First-principles data

r2SCAN predicts that a cobalt dopant on a copper site (Co_Cu) (site 1 of 2) in Ba₂YCu₄O₈ (No. 65) (Co doping level: 25%) has a lattice constant a of 3.840 Å, a lattice constant b of 27.38 Å, a lattice constant c of 3.856 Å, a mean distance from the doped site to its 4 nearest neighbours of 1.871 Å and a change in volume per atom of 0.803 %.
PBEsol predicts that a neutral hafnium-on-zirconium antisite defect (Hf_Zr) in Y₂HfZrN₄ (No. 10) (relative to the pure elements, supercell of 64 atoms) has a defect formation energy of 0.0 eV.
r2SCAN gives a neutral Sc interstitial in ScMnAsO (P4/nmm) (32-atom cell) a density of states within about 0.4 eV of the Fermi level of 0.458 states/eV per atom, a spin polarisation near the Fermi level of 2.33 % and a largest spin moment on one atom of 3.557 μB.
r²SCAN+SOC predicts that a platinum dopant on an aluminum site (Pt_Al) (site 1 of 3) in h-TiAl₂ (1 of 24 replaced) has a substitution energy of -1.4 eV.
HISS gives NbVC(010) (No. 12) (film thickness 4.5 Å) a work function of 3.5 eV.
PBEsol gives Ti₂MoAl₃(100) (No. 65) (film thickness 6.1 Å) a work function of 4.3 eV.
PBE0 predicts that a neutral tin-on-silicon antisite defect (Sn_Si) (next to 1 Ge and 3 Sn) in Sn₃Ge₅Si₄ (No. 8) (36 atoms per supercell) (remark: doubtful) has a calculated widest gap near the Fermi level of 0.550 eV and a calculated gap between filled and empty levels of 0.550 eV.
LDA predicts that a copper dopant on a manganese site (Cu_Mn) in Cs₂MnSnTe₄ (No. 2) (1 of 4 replaced) (remark: doubtful: it includes the strain energy of another functional's geometry) has a substitution energy of 0.5 eV.
rVV10 gives ZrTiTe6 (P-1) a volume of 30 Å³ per atom.
PBEsol predicts that ZnInAsSe(112̄0) (No. 160) (film thickness 12.5 Å) has an ionization potential of 5.2 eV.
r2SCAN predicts that a neutral tellurium monovacancy (V_Te) (site 2 of 2) in PdTe₂ (No. 62) (24 atoms per supercell) has a density of states within about 0.4 eV of the Fermi level of 0.477 states/eV per atom.
TASK predicts that a nanosheet of InGa₅Se₂S₄ (No. 8) (2L) (remark: doubtful) has an ionization potential of 6.3 eV.
PET-OMat-S+D3(BJ) (machine-learned potential) gives SrPtH4 (Immm) a bulk modulus of 48 GPa.
PBEsol predicts that neutral interstitial boron (Bᵢ) in BaFe₂Al₉ (No. 191) (relative to the pure elements, supercell of 24 atoms) has a defect formation energy of 0.9 eV.
PBEsol predicts that Ta substituting for Sc in Sc2Si3 (Fdd2) (1 in 12) has a density of states within about 0.4 eV of the Fermi level of 0.396 states/eV per atom.
SCAN+rVV10 gives a vanadium dopant on a bismuth site in SrBi₂O₆ (No. 162) (1 of 6 replaced) (remark: doubtful: it includes the strain energy of another functional's geometry) a substitution energy of -5.6 eV.
PBEsol gives a neutral boron-on-ruthenium antisite defect (B_Ru) in Mg₃Ru₃Ga₂B (No. 189) (relative to the pure elements, supercell of 27 atoms) a defect formation energy of 1.2 eV.
PBEsol gives a neutral fluorine monovacancy (V_F) in RbLiSiF₆ (No. 149) (relative to the pure elements, supercell of 27 atoms) a defect formation energy of 6.3 eV.
r2SCAN gives LaAsO4 (I41/a) a lattice constant a of 5.190 Å and a lattice constant c of 11.88 Å. Measurements on it find a = 5.169 Å (X-ray diffraction).
r²SCAN+D3(BJ) gives a silver dopant on a magnesium site (Ag_Mg) in chalcopyrite MgGeP₂ (1 of 10 replaced) a net spin moment of the cell of 0.919 μB and a largest spin moment on one atom of 0.122 μB.
GAM predicts that MgPdGa (No. 62) (remark: doubtful: it includes the strain energy of another functional's geometry) has an energy of formation of -0.4 eV per atom.
r2SCAN predicts that a neutral platinum monovacancy (V_Pt) (site 2 of 3) in Sr₂Pt₄GaAl₃ (No. 115) (relative to the pure elements, supercell of 30 atoms) has a defect formation energy of 1.9 eV.
AM05 predicts that Pb4CdSTe4 (C2/m) (remark: doubtful: the k-points may have missed a band edge, or a crossing of bands) has a calculated widest gap near the Fermi level of 0.557 eV and a calculated gap between filled and empty levels of 0.557 eV.
PBEsol gives a tungsten dopant on a chromium site (W_Cr) (site 1 of 2) in Ag₂Cr₂O₇ (No. 2) (1 of 8 replaced) (remark: doubtful: the cells may differ in a second way, such as a distortion that only some of them made, so their differences needn't come from the stated change) a calculated widest gap near the Fermi level of 1.173 eV and a calculated gap between filled and empty levels of 1.173 eV.